First-principles data

[optB88-vdW] SnHfSe3 (P2_1/m, no. 11), 2D sheet, 1 layer: energy of cleavage = 0.30 J/m2
[SevenNet-0 (machine-learned potential)] silver thioaluminate (Pna2_1, no. 33), Se(S) defect (site 2 of 2), 1 in 16: substitutional energy = 0.29 eV
[rVV10] HfZrTaS6 (P312, no. 149), 2D sheet, 1 layer: mean density of states in a window of roughly ±0.2 eV centred on EF = 0.448 states/eV per atom
[HISS+SOC] BaSrSi (Pnma), (100) surface, 4.2 Å film: theoretical Eg = 0.47 eV
[BEEF-vdW] SrGa6 (P4/mmm, no. 123): mean density of states in a window of roughly ±0.4 eV centred on EF = 0.307 states/eV per atom
[r²SCAN] (001) tellurium surface (Pm-3m, no. 221), 16.2 Å film: work function Φ = 4.75 eV; vs measured: Te (P3121): work function = 4.73 eV (thermal work function)
[GGA-PBEsol] La2Y2Ge2O (I4/mmm), (100) surface, 11.3 Å film: mean density of states in a window of roughly ±0.2 eV centred on EF = 0.984 states/eV per atom
[SevenNet-l3i5 (machine-learned potential)] TiCr3CuTe8 (R3m, no. 160): bulk modulus B = 34 GPa
[r²SCAN] (010) BaLaCuS3 surface (P2_1/m, no. 11), 4.1 Å film: E_surf = 0.62 J/m2
[rev-vdW-DF2] ScSbSeTe2 (C2/m, no. 12), neutral Vac(Te) defect (next to 3 Sb), 30-atom cell, from the pure elements (remark: doubtful: it includes the strain energy of another functional's geometry): defect formation energy = 1.35 eV
[GGA-PBEsol] tetragonal YNbO4 (I41/a): formation energy = -3.30 eV atom⁻¹
[HSE] black orthorhombic caesium lead triiodide: theoretical Eg = 3.24 eV
[GGA-PBEsol] (001) BaMg2Au surface (Cmcm, no. 63), 4.2 Å film: E_surf = 0.74 J/m2
[HISS] (101) La3Zn2 surface (I4/mmm, no. 139), 3.7 Å film: mean density of states in a window of roughly ±0.2 eV centred on EF = 1.202 states/eV per atom
[WC] Hf4TaNb3N8 (Pm, no. 6), neutral Vac(Hf) defect (site 2 of 4), 32-atom cell: mean density of states in a window of roughly ±0.4 eV centred on EF = 0.346 states/eV per atom
[GGA-PBEsol] Sr4Sn3Si (Pmm2): mean atomic volume = 32.0 A^3/atom
[r²SCAN] CrIrAl2 (Fm-3m), (110) surface, 6.4 Å film: work function Φ = 4.87 eV
[LDA] CaCuO2 (P4/mmm, no. 123), Se(O) defect, 1 in 16 (remark: doubtful: it includes the strain energy of another functional's geometry): substitutional energy = 4.99 eV
[r²SCAN+SOC] In3GaP2Sb2 (R3m, no. 160), Ge(Ga) defect, 1 in 4: mean density of states in a window of roughly ±0.4 eV centred on EF = 0.127 states/eV per atom
[r²SCAN] Si3Ge2Sn (Pm), In substituting for Si (site 5 of 6), 1 in 12: cell parameter a = 6.991 angstrom, lattice constant b = 4.071 angstrom, unit cell dimension c = 10.03 angstrom, average distance from the dopant site to its 4 nearest neighbors = 2.555 angstrom, per-atom volume change ΔV/V0 = 2.357 %
[GGA-PBEsol] CrSbSe (P2_13, no. 198): bulk modulus B = 86 GPa
[rVV10] VSn2S2Se4 (Cm), sheet, 1 layer: formation energy = -0.34 eV atom⁻¹
[HSE] SrLaCo (Cmcm), (100) surface, 7.8 Å film (remark: doubtful): work function Φ = 2.59 eV
[vdW-DF-C09] (010) Fe2HfSi2 surface (Pbcm, no. 57), 6.9 Å film (remark: doubtful): net magnetization = 0.20 μ_B/atom
[HSE] powellite (calcium molybdenum oxide), (101) surface plane, 4.7 Å film: theoretical smallest direct gap = 6.112 eV; vs measured: bulk CaMoO4 (tetragonal scheelite, I41/a): band gap = 4.5 eV (single crystal, optical absorption)
[HSE] PtN2O2 (R-3m, no. 166), Co(Pt) defect, 1 in 7 (remark: doubtful: the run may have ended in a false, metastable or unconverged electronic or spin state): theoretical largest gap near EF = 1.502 eV, theoretical electronic gap between occupied and empty levels = 1.053 eV, total magnetic moment per cell = 1 μ_B, highest spin magnetic moment among all atomic sites = 1.831 μ_B
[r²SCAN] Ni9InSn2 (P4/mmm, no. 123): cell parameter a = 3.693 angstrom, unit cell dimension c = 11.07 angstrom
[HSE] (001) Lu2ZrO5 surface (Cmcm, no. 63), 5.4 Å film: theoretical Eg = 3.96 eV
[HSE] WIrRhAl (I4/mmm, no. 139): mean atomic volume = 13.9 A^3/atom
[r²SCAN] Ba2LaTaO6 (R-3, no. 148), Na(Ta) defect, 1 in 4 (remark: doubtful): total magnetic moment per cell = 2 μ_B
[HSE] Ga4N3P (I-42m, no. 121), neutral P(N) defect (site 2 of 2), 32-atom cell: theoretical largest gap near EF = 0.543 eV, theoretical electronic gap between occupied and empty levels = 0.543 eV
[r²SCAN+D3(BJ)] ScSiTe3 (P-31m, no. 162), 2D sheet, 1 layer: formation energy = -0.73 eV atom⁻¹